According to DFT-PBEsol, rhombohedral BaPt2Ni (R-3m) (remark: without LO-TO splitting) has a top zone-centre optical mode of 208 cm^-1. At the TPSS level, cubic Ca6SnSe2S6 (Fm-3m) shows an enthalpy of formation of -1.86 eV/atom. At the DFT-HSE06 level, hexagonal Ca3SeC3 (P-6m2) (under uniaxial strain of -0.75% in the [0001] direction) shows a calculated minimum vertical band gap of 2.791 eV, a strain energy of 0.443 meV per atom and a uniaxial stress (tension positive) of -0.991 GPa. According to DFT-HSE06, orthorhombic InGa2P2Sb (Imm2) (under uniaxial strain of -2.25% in the [010] direction, other dimensions fixed) has a calculated minimum vertical band gap of 0.990 eV, a strain energy of 5.300 meV per atom and a uniaxial stress (tension positive) of -3.109 GPa. According to optB88-vdW, triclinic Mg6SO3Se2 (P1) has a calculated bandgap of 1.76 eV. At the r2SCAN+D3(BJ) level, tetragonal RbKLi2Se2 (P4mm) (under biaxial strain of +1.5% in the (110) plane) shows a lowest zone-center optical phonon frequency (negative if imaginary) of 75.71 cm^-1, an average electronic part of the relative permittivity of 3.739 and a static refractive index n(0) averaged over directions of 1.934. At the r2SCAN+rVV10 level, tetragonal PoGa2S4 (I4/m) (under biaxial strain of +1.2% in the (001) plane) shows a V/N of 24.3 Å^3/atom. According to DFT-PBEsol, monoclinic CsTlK2I4 (P2/m) has a calculated minimum vertical band gap of 3.382 eV. At the WC level, VRuPt2 (P4/mmm) shows a density of states N(E) averaged over approximately E_F ± 0.2 eV of 0.959 states/eV per atom, an avg. Fermi velocity v_F of 3.330 10⁵ m/s, a spin polarisation near the Fermi level of 33.01 % and a largest local magnetic moment (spin contribution) of 0.412 μ_B. According to MACE-MPA-0 (machine-learned potential), cubic antiperovskite Mn3AgN (remark: not the ground state) has an enthalpy of formation of -0.12 eV/atom. According to DFT-r2SCAN, monoclinic CuAlGaS3Br (Cm) (applied [001]–[010] shear of +4.5%) (remark: without LO-TO splitting) has a top zone-centre optical mode of 456 cm^-1. At the DFT-r2SCAN level, rhombohedral VGaO2 (R-3m) (remark: doubtful: the cells may be in different spin or electronic states, so their differences needn't come from the stated change) shows an a-axis length of 2.784 angstrom, a unit cell dimension c of 19.45 angstrom and a D_calc of 5.826 g/cc. According to DFT-r2SCAN, TiTa2N (P4/nmm) (on the lattice of TiV2N) has an average nearest-neighbor distance of 2.078 angstrom and an average distance from the Ta site to its first coordination shell of 2.712 angstrom. At the DFT-PBEsol level, rhombohedral KBrCl2 (R-3m) shows a θ_D^el of 136.3 K. At the r2SCAN+D3(BJ) level, Ti3S5Se (Cm) (on the lattice of Hf3S5Se) shows a calculated bandgap of 0.50 eV. According to DFT-HSE06, hexagonal CoGeN2 (P6_3/mmc) has a bulk elastic modulus of 214 GPa. At the DFT-r2SCAN level, orthorhombic NbTiMo4 (Cmm2) shows a V/N of 16.0 Å^3/atom. According to DFT-PBEsol, hexagonal CuGaS2 (copper thiogallate) (P6_3/mmc) (remark: without LO-TO splitting) has a top zone-centre optical mode of 460 cm^-1. Experiment gives CuGaS2 (chalcopyrite, I-42d) a highest zone-centre phonon of 372 cm⁻¹ (Raman spectroscopy). According to DFT-HSE06, tetragonal Hg3SSe2 (I-4m2) (fixed Cd3SSe2 cell) has a calculated bandgap of 0.00 eV. At the DFT-r2SCAN level, PtNiCuRu (Pmmm) shows a D_calc of 13.60 g/cc, an average nearest-neighbor distance of 2.585 angstrom, an average distance from Cu to its 12 nearest neighbors of 2.628 angstrom and an average distance from Ru to its 12 nearest neighbors of 2.628 angstrom. According to DFT-PBEsol, Sr2AlO4 (I4/mmm) has a bulk elastic modulus of 122 GPa. At the PBEsol+D3(BJ) level, trigonal CsGeSbBr6 (P312) (remark: doubtful: it includes the strain energy of another functional's geometry) shows an enthalpy of formation of -1.10 eV/atom. According to DFT-PBEsol, monoclinic Cu2Al2S3Te (C2) (+2.25% biaxial (100) strain at constant perpendicular cell length) (remark: without LO-TO splitting) has a top zone-centre optical mode of 394 cm^-1. At the DFT-PBEsol level, tetragonal NaLiAl2Se4 (I-4) shows a lowest zone-center optical phonon frequency (negative if imaginary) of 61.08 cm^-1, an average electronic part of the relative permittivity of 4.936, a static refractive index n(0) averaged over directions of 2.222 and an optical birefringence (extraordinary minus ordinary) of 0.021. According to rVV10, Au2SiTe3 (Cmc21) has a V/N of 30.8 Å^3/atom. According to rVV10, rhombohedral CS14 (R-3m) has a calculated bandgap of 2.03 eV. According to DFT (LDA), hexagonal Sr2Ag6AlGa3 (P-6m2) (remark: doubtful) has a density of states N(E) averaged over approximately E_F ± 0.4 eV of 0.440 states/eV per atom. According to PET-MAD-S 1.6 (machine-learned potential), monoclinic BaSr3Ca4Sn4 (Pm) has a V/N of 35.8 Å^3/atom. At the WC level, t-zirconium(IV) oxide shows a calculated bandgap of 3.98 eV. Measurements on it find a band gap of 5.8 eV (tetragonal). At the DFT-r2SCAN level, tetragonal ZnSnP2 (zinc tin diphosphide) (P-4m2) shows an a-axis length of 4.003 angstrom, a unit cell dimension c of 5.635 angstrom, a D_calc of 4.524 g/cc and an average nearest-neighbor distance of 2.413 angstrom. As measured, ZnSnP2 (chalcopyrite, I-42d) has a density of 4.53 g/cm³ (from lattice constants). At the DFT (LDA) level, LiGa2Ge (P4/mmm) shows a density of states N(E) averaged over approximately E_F ± 0.2 eV of 0.302 states/eV per atom. According to SevenNet-l3i5 (machine-learned potential), tetragonal PdAuAg (I4mm) (remark: without LO-TO splitting) has a top zone-centre optical mode of 154 cm^-1.